Within hybrid DFT (HSE06), scheelite-type VYO4 (101) (13.7 Å thick) is found to have a calculated Eg^dir of 4.703 eV. Experiment gives bulk VYO4 (zircon, I41/amd) a band gap of 3.8 eV (single crystal, optical absorption and reflectance). AlGa4N3P2 (100) in C2, No. 5 (15.4 Å thick) was studied in optB88-vdW, where its calculated Eg^dir equals 0.611 eV. Within DFT (r2SCAN), TlHgKTe (110) in F-43m, No. 216 (11.3 Å thick) (remark: doubtful: the cells may differ in a second way, such as a distortion that only some of them made, so their differences needn't come from the stated change) is found to have a calculated Eg^dir of 1.586 eV. Within hybrid DFT (HSE06), Cd3BeS2Te2 (11-20) in R3m, No. 160 (8.4 Å thick) is found to have a calculated Eg^dir of 2.403 eV. Zn2HgMg2Se5 in R3m, No. 160 was studied in HSE03, where its calculated Eg^dir equals 1.308 eV and its directionally averaged hole effective mass (harmonic mean) equals 0.354 m_e. Within DFT (r2SCAN), the (100) surface of Al2PAs in Pca21 (6.8 Å film) is found to have a calculated Eg^dir of 2.397 eV. WLa2N4 (010) in Fddd, No. 70 (13.3 Å thick) was studied in HISS, where its calculated Eg^dir equals 2.585 eV. Within N12, GaNa4I5 (110) in C2/m, No. 12 (8.6 Å thick) is found to have a calculated Eg^dir of 3.122 eV. Within hybrid DFT (HSE06), HgCd2MgTe4 (11-20) in R3m, No. 160 (11.5 Å thick) is found to have a calculated Eg^dir of 1.872 eV. TaGaSrO5 (110) in C2/c, No. 15 (10.4 Å thick) was studied in N12-SX, where its calculated Eg^dir equals 5.544 eV. Within DFT (PBEsol), the (010) surface of In4GaPSb4 in Cm (6.7 Å film) is found to have a calculated Eg^dir of 0.459 eV. Within hybrid DFT (HSE06), the (001) surface of KAs in P212121 (11.5 Å film) is found to have a calculated Eg^dir of 1.328 eV. The (10-10) surface of Cd2ZnS3 in P63mc (10.4 Å film) was studied in DFT-LDA, where its calculated Eg^dir equals 1.393 eV. Within HISS, HgCaBr2 (11-20) in R-3m, No. 166 (4.1 Å thick) is found to have a calculated Eg^dir of 3.908 eV. Within hybrid DFT (HSE06), Zn2Hg2MgTe5 (100) in Imm2, No. 44 (8.9 Å thick) is found to have a calculated Eg^dir of 1.708 eV. Within hybrid DFT (HSE06), Hg2MgS3 (100) in Cmc21, No. 36 (6.1 Å thick) is found to have a calculated Eg^dir of 3.044 eV. cristobalite-type GeO2 (101) in P41212, No. 92 (8.2 Å thick) was studied in hybrid DFT (HSE06), where its calculated Eg^dir equals 5.345 eV. Experiment gives bulk GeO2 (rutile, P42/mnm) a band gap of 4.6 eV. Cu2SiSe3 (100) in Cmc21, No. 36 (17.2 Å thick) was studied in HISS, where its calculated Eg^dir equals 2.529 eV. GaAlNSb in Cc was studied in LDA (VWN), where its calculated Eg^dir equals 0.705 eV. The (100) surface of BeCu2Br4 in I-42m (14.0 Å film) was studied in r2SCAN+SOC, where its calculated Eg^dir equals 2.492 eV. stannite CdAg2GeSe4 (100) (5.9 Å thick) was studied in DFT-LDA, where its calculated Eg^dir equals 1.118 eV. α-Mg2C3 (001) (3.7 Å thick) was studied in SCAN, where its calculated Eg^dir equals 1.824 eV. The (11-20) surface of GeSi6C in R3m (9.2 Å film) was studied in hybrid DFT (HSE06) (remark: doubtful), where its calculated Eg^dir equals 0.460 eV. Bi3SbS2Te4 in Pm was studied in HSE06+D3, where its calculated Eg^dir equals 0.817 eV. Within DFT (PBEsol), CsAsF4 (100) in C2, No. 5 (15.2 Å thick) is found to have a calculated Eg^dir of 4.776 eV. B5P2AsSb2 in Imm2, No. 44 was studied in optB86b-vdW, where its calculated Eg^dir equals 0.534 eV. Within HISS+SOC, Bi2PdRuHf2 (010) in I-42d, No. 122 (9.0 Å thick) is found to have a calculated Eg^dir of 0.209 eV. Within HISS, ZnBa3N2O (110) in P4/mmm, No. 123 (11.5 Å thick) is found to have a calculated Eg^dir of 1.652 eV. Within DFT (r2SCAN), the (111) surface of vacancy-ordered double perovskite Rb2ZrCl6 in Fm-3m (17.5 Å film) is found to have a calculated Eg^dir of 4.070 eV. Within GAM, β-B2O3 (010) in Cmc21, No. 36 (9.2 Å thick) is found to have a calculated Eg^dir of 6.858 eV. Within HISS+SOC, AlInAsSb (11-20) in P3m1, No. 156 (4.3 Å thick) is found to have a calculated Eg^dir of 2.418 eV. KAsF6 (11-20) in R-3m, No. 166 (3.7 Å thick) was studied in HISS, where its calculated Eg^dir equals 9.852 eV.